1. Ag (Fm-3m), at 9 GPa: PET-MAD-S 1.6 (machine-learned potential) cell volume per atom 16.1 Å³/atom; vs measured: Ag (Fm-3m) at ambient pressure: volume 17.06 Å³/atom (diffraction)
2. AlAs$_3$In$_2$ (Pm), -1.2% uniaxial strain parallel to [100]: r2SCAN cell volume per atom 26.3 Å³/atom
3. Ga$_2$S$_2$Te (I4$_1$md), under an applied pressure of 1 GPa: PET-OMat-S+D3(BJ) (machine-learned potential) cell volume per atom 24.2 Å³/atom
4. GeIn$_2$O$_7$Si (Cm), ε$_{biax}$ = -2% in the (010) plane: SevenNet-l3i5 (machine-learned potential) cell volume per atom 12.7 Å³/atom
5. Ca$_3$Ga$_8$ (Immm), ε$_{biax}$ = -1% in the (001) plane: PET-OMat-S (machine-learned potential) cell volume per atom 21.8 Å³/atom
6. AlGaTi$_2$ (Cmmm), ε$_{biax}$ = -1.5% in the (100) plane: PBE cell volume per atom 15.7 Å³/atom
7. CGe$_3$PbSi$_3$ (Pmm2): GFN1-xTB (tight binding) cell volume per atom 21.4 Å³/atom
8. MnPS$_3$ (C2/m), ε$_{biax}$ = -1.6% in the (001) plane: rev-vdW-DF2 cell volume per atom 19.4 Å³/atom
9. NbSi$_2$V (Immm): vdW-DF-cx cell volume per atom 14.3 Å³/atom
10. FeO$_6$Pb$_2$Zr (Fm$\bar{3}$m): PBE (remark: doubtful) cell volume per atom 12.7 Å³/atom
11. L12 Pt3Pb (Pm-3m): optB88-vdW cell volume per atom 17.9 Å³/atom; vs measured: volume 16.71 Å³/atom (diffraction)
12. BiLaO$_6$Sc$_2$ (P3m1), under an applied pressure of 7.5 GPa: PET-OMAD-S (machine-learned potential) (remark: doubtful: it relaxed to a cell whose proportions differ from the given one's by over 8%) cell volume per atom 12.8 Å³/atom